## rhombohedral LiGaAsI (#160), Cd substitutional on Li, Cd doping level: 25%
WC results
calculated widest gap near the Fermi level: 0.412 eV
calculated gap between filled and empty levels: 0.000 eV

## GaAlN2 (P3m1), neutral Ga vacancy (site 2 of 2), 32-atom cell
SCAN results
calculated widest gap near the Fermi level: 1.246 eV
calculated gap between filled and empty levels: 0.220 eV

## tetragonal Mg2CdZnO4 (#123), neutral vacant O site (next to 2 Cd and 4 Mg), 32-atom supercell
r2SCAN+rVV10 results
calculated widest gap near the Fermi level: 1.759 eV
calculated gap between filled and empty levels: 1.759 eV

## InGa2AlSb4 (Pmm2), under -2.25% of biaxial strain in the (100) plane ({100} on the underlying tetragonal axes)
HSE06@PBE results
calculated widest gap near the Fermi level: 0.720 eV
calculated gap between filled and empty levels: 0.720 eV

## tetragonal gamma-LiAlO2
HSE03 results
calculated widest gap near the Fermi level: 6.231 eV
calculated gap between filled and empty levels: 6.231 eV

## rhombohedral InGaS2 (#160), Sn substitutional on Ga, 1 of 7 replaced
LDA results
calculated widest gap near the Fermi level: 0.378 eV
calculated gap between filled and empty levels: 0.000 eV

## trigonal WMoSe3Te (#156)
HSEsol results
calculated widest gap near the Fermi level: 1.096 eV
calculated gap between filled and empty levels: 1.096 eV

## trigonal MgZnO2 (#156)
HSEsol results
calculated widest gap near the Fermi level: 3.232 eV
calculated gap between filled and empty levels: 3.232 eV
measured: MgZnO2 (alloy, P63mc): band gap 4.5 eV (film)